## BaAuSF (Cmme), K on Ba's site, in the growth that favours it most
r2SCAN with HSE06 band edges results
ΔH_f (E_F = E_VBM + E_g/2): -0.65 eV

## Ca2B6O11 (P21/c), (0 1 0) surface plane, O termination above Ca, O and BO, from the bulk band edges
DFT-r2SCAN results
electron affinity: 0.5 eV

## M-type GdTaO4 (C2/c)
DFT-r2SCAN results
cell volume per atom: 13 Å³ per atom
experiment: GdTaO4 (P2/c): volume = 12.61 Å³/atom (diffraction)

## SrMgCoF6 (P-31c), (10-11) surface plane, F termination above F and Mg, from the bulk band edges
r2SCAN+U results
electron affinity: 2.4 eV

## ordered W0.75Mo0.25 (Fm-3m), neutral W vacancy, site 8c at 0.25 0.25 0.25, W-rich
DFT-r2SCAN results
ΔE_f: 3.4 eV

## monoclinic Li3BN2, Li interstitial, in the growth that favours it most
r2SCAN with HSE06 band edges results
formation energy in the +1 charge state with the Fermi level at the valence band maximum: -2.03 eV

## SrIrGe3 (I4mm), (0 0 1) surface plane, a half-occupied layer of Sr termination above Ge and, on the other side, a half-occupied layer of Sr termination above Ir
DFT-r2SCAN results
average surface energy: 1.30 J/m²
mean direction-averaged surface stress (tensile positive): 0.7 N/m

## SmCuSi (P63/mmc), (10-12) surface plane, CuSi termination above 2 Sm
DFT-r2SCAN results
E_vac − E_F: 3.6 eV